DFT-r2SCAN gives orthorhombic SrCuO$_2$ a bulk modulus B$_0$ of 101 GPa.
r2SCAN+rVV10 gives YZrSb (I4/mmm) a bulk modulus B$_0$ of 80 GPa.
DFT-r2SCAN gives Ta$_3$NbW (#12) a bulk modulus B$_0$ of 216 GPa.
r2SCAN+rVV10 gives Rb$_2$(SH)I (#11) a bulk modulus B$_0$ of 13 GPa.
r2SCAN+rVV10 predicts that BiSbTe3 (R3m) has a bulk modulus B$_0$ of 30 GPa.
DFT-r2SCAN predicts that Hf2Si (I4/mcm) has a bulk modulus B$_0$ of 148 GPa.
DFT-r2SCAN predicts that Mo2Cr (Cmcm) has a bulk modulus B$_0$ of 210 GPa.
DFT-r2SCAN gives GaGeO3 (R-3) a bulk modulus B$_0$ of 174 GPa.
r2SCAN+rVV10 gives Y3N2 (R-3m) a bulk modulus B$_0$ of 102 GPa.
DFT (LDA) predicts that Zr3Ge (P42/n) has a bulk modulus B$_0$ of 127 GPa.
DFT-r2SCAN predicts that CaCdO$_2$ (#62) has a bulk modulus B$_0$ of 127 GPa.
DFT-r2SCAN gives SrRhSi$_2$ (#11) a bulk modulus B$_0$ of 102 GPa.
r2SCAN+rVV10 gives SrHgPb (#186) a bulk modulus B$_0$ of 42 GPa.
DFT-r2SCAN predicts that Pb$_{16}$PtZr$_{12}$Ti$_3$O$_{48}$ (#1) has a bulk modulus B$_0$ of 86 GPa.
DFT-r2SCAN predicts that ordered Ta$_{0.5}$Nb$_{0.5}$O$_2$ (#12) has a bulk modulus B$_0$ of 219 GPa.
r2SCAN+U+rVV10 predicts that rhombohedral dibismuth tritelluride (#166) has a bulk modulus B$_0$ of 29 GPa. When Bi2Te3 (R-3m) is measured, the bulk modulus is 37.4 GPa (at room temperature).
r2SCAN+rVV10 predicts that Ac$_5$GeTe$_4$ (#87) has a bulk modulus B$_0$ of 56 GPa.
DFT-r2SCAN predicts that Sr$_3$Pt$_4$In$_4$ (#71) has a bulk modulus B$_0$ of 79 GPa.
DFT-r2SCAN predicts that silver indium ditelluride (#122) has a bulk modulus B$_0$ of 42 GPa. Measurements on it find a bulk modulus of 29.6 GPa (chalcopyrite).
DFT-r2SCAN gives Rh4Ge (Cmmm) a bulk modulus B$_0$ of 201 GPa.
DFT-r2SCAN gives K$_2$HfO$_3$ (#193) a bulk modulus B$_0$ of 86 GPa.
DFT-r2SCAN gives full-Heusler Fe$_2$VGa a bulk modulus B$_0$ of 159 GPa.
DFT-r2SCAN gives Al$_{31}$WO$_{48}$ (#146) a bulk modulus B$_0$ of 254 GPa.
r2SCAN+rVV10 predicts that CuPN$_2$ (#122) has a bulk modulus B$_0$ of 227 GPa.
r2SCAN+rVV10 predicts that 1T-titanium(IV) selenide (#164) has a bulk modulus B$_0$ of 37 GPa.
r2SCAN+rVV10 predicts that Ra$_5$Nb$_4$O$_{15}$ (#164) has a bulk modulus B$_0$ of 120 GPa.
r2SCAN+rVV10 gives Cd$_3$In$_2$Te$_6$ (#5) a bulk modulus B$_0$ of 32 GPa.
r2SCAN+rVV10 predicts that Li3Sc5Te8 (R-3m) has a bulk modulus B$_0$ of 49 GPa.